Computed values

Mo6CoIr in Pm-3 by DFT-PBE -> density of states within about 0.2 eV of the Fermi level 1.228 states/eV per atom, spin polarisation near the Fermi level -11.48 %, largest spin moment on one atom 1.187 μB
FeNi in P-6m2 by DFT-PBE -> density of states within about 0.2 eV of the Fermi level 0.862 states/eV per atom, mean Fermi velocity 3.301 10⁵ m/s, spin polarisation near the Fermi level -56.27 %, largest spin moment on one atom 2.524 μB; vs observed: FeNi (alloy, Fm-3m): ordered moment 2.6 μB (for Fe, neutron diffuse scattering)
AuAg3In in R3m, +1.5% (0001) biaxial strain by DFT-PBEsol -> density of states within about 0.2 eV of the Fermi level 0.319 states/eV per atom, mean in-plane stress, positive in tension 1.786 GPa
In4GaPAs4 in I4mm, -3% [100] uniaxial strain by DFT-PBE -> density of states within about 0.2 eV of the Fermi level 0.539 states/eV per atom, energy relative to the unstrained cell 3.834 meV/atom, uniaxial stress, positive in tension -1.868 GPa
fcc Sn by DFT-r2SCAN -> density of states within about 0.2 eV of the Fermi level 0.506 states/eV per atom, mean Fermi velocity 15.74 10⁵ m/s, energy relative to the β-tin structure 126.9 meV/atom
GaSb in P6/mmm by WC -> density of states within about 0.2 eV of the Fermi level 0.476 states/eV per atom, mean Fermi velocity 11.31 10⁵ m/s
Mo2GaC MAX phase in P63/mmc, +0.75% (0001) biaxial strain by WC -> density of states within about 0.2 eV of the Fermi level 0.573 states/eV per atom
AgCu2Sn in Pmn21, +1% (001) biaxial strain by DFT-PBEsol -> density of states within about 0.2 eV of the Fermi level 0.285 states/eV per atom, mean in-plane stress, positive in tension 1.681 GPa
Hf3InN4 in Pm-3m by DFT-r2SCAN -> density of states within about 0.2 eV of the Fermi level 0.294 states/eV per atom
Mg2ScPO2 in I4/mmm, at 4 GPa by PW91 -> density of states within about 0.2 eV of the Fermi level 0.018 states/eV per atom
3R-TaSe2 by r2SCAN+D3(BJ) -> density of states within about 0.2 eV of the Fermi level 0.748 states/eV per atom, mean Fermi velocity 2.778 10⁵ m/s
NbSF2 in P4/mmm, (001) biaxial strain, ε_∥ = -4.5%, ε_⊥ = 0 by DFT-PBE -> density of states within about 0.2 eV of the Fermi level 0.380 states/eV per atom, mean Fermi velocity 5.804 10⁵ m/s
CuIn2 in Amm2, at 1.5 GPa by DFT-PBE (remark: doubtful) -> density of states within about 0.2 eV of the Fermi level 0.355 states/eV per atom
PtPdSi2 in Pmc21, +3% (001) biaxial strain by DFT-PBEsol -> density of states within about 0.2 eV of the Fermi level 0.275 states/eV per atom, mean in-plane stress, positive in tension 8.080 GPa
ReSSe in P-3m1, +3% biaxial strain in the (0001) plane by DFT (LDA) -> density of states within about 0.2 eV of the Fermi level 1.097 states/eV per atom
CdIn2GeO6 in P-6m2, at the lattice parameters of ZnIn2GeO6 by DFT-r2SCAN -> density of states within about 0.2 eV of the Fermi level 0.086 states/eV per atom
CuZnSe2 in Pmc21, at the lattice parameters of CuZnS2 by DFT-PBE -> density of states within about 0.2 eV of the Fermi level 0.513 states/eV per atom
ordered ZrSi0.5Ge0.5 in Pmmm by DFT-PBEsol -> density of states within about 0.2 eV of the Fermi level 0.436 states/eV per atom, mean Fermi velocity 3.881 10⁵ m/s
Zn3PAs in Cmme, at 16 GPa by DFT-PBEsol -> density of states within about 0.2 eV of the Fermi level 0.162 states/eV per atom
ordered Si1.5Sn0.5C in I-4m2, at 20 GPa by DFT-PBE -> density of states within about 0.2 eV of the Fermi level 0.336 states/eV per atom
HfNiSi4 in Amm2, at 4 GPa by DFT-PBEsol -> density of states within about 0.2 eV of the Fermi level 0.544 states/eV per atom
Cd2Si2Sb3I3 in Cm by rev-vdW-DF2 -> density of states within about 0.2 eV of the Fermi level 0.344 states/eV per atom
Sr2RuSnO6 in I4/m, -1% (100) biaxial strain by BLYP (remark: not the ground state) -> density of states within about 0.2 eV of the Fermi level 0.412 states/eV per atom, spin polarisation near the Fermi level -99.71 %, largest spin moment on one atom 1.351 μB
Cu2Ag5In3 in Pm, at 3 GPa by DFT-PBE -> density of states within about 0.2 eV of the Fermi level 0.321 states/eV per atom
RhCo in R-3m by DFT-r2SCAN -> density of states within about 0.2 eV of the Fermi level 1.025 states/eV per atom, mean Fermi velocity 4.203 10⁵ m/s, spin polarisation near the Fermi level -62.92 %, largest spin moment on one atom 2.112 μB
Cu2Sb2Se5, ultrathin sheet by DFT-PBE -> density of states within about 0.2 eV of the Fermi level 0.637 states/eV per atom
BiRuSc2O6 in R3, at 5 GPa by WC -> density of states within about 0.2 eV of the Fermi level 0.433 states/eV per atom, spin polarisation near the Fermi level -93.48 %, largest spin moment on one atom 0.735 μB
Ba2SnPbO6 in P4/mmm by BLYP (remark: doubtful) -> density of states within about 0.2 eV of the Fermi level 0.194 states/eV per atom
GaB3N2Sb2 in Cm by PBE+D3(BJ) (remark: doubtful) -> density of states within about 0.2 eV of the Fermi level 0.099 states/eV per atom
ordered Ni3Ga0.5Al0.5 in P4/mmm by DFT-PBE -> density of states within about 0.2 eV of the Fermi level 0.967 states/eV per atom, spin polarisation near the Fermi level -29.28 %, largest spin moment on one atom 0.201 μB
Pt2PdNiSi4 in Pm by DFT-PBE -> density of states within about 0.2 eV of the Fermi level 0.302 states/eV per atom
WVO4 in Cmmm by DFT-PBEsol -> density of states within about 0.2 eV of the Fermi level 0.485 states/eV per atom, spin polarisation near the Fermi level 53.59 %, largest spin moment on one atom 1.359 μB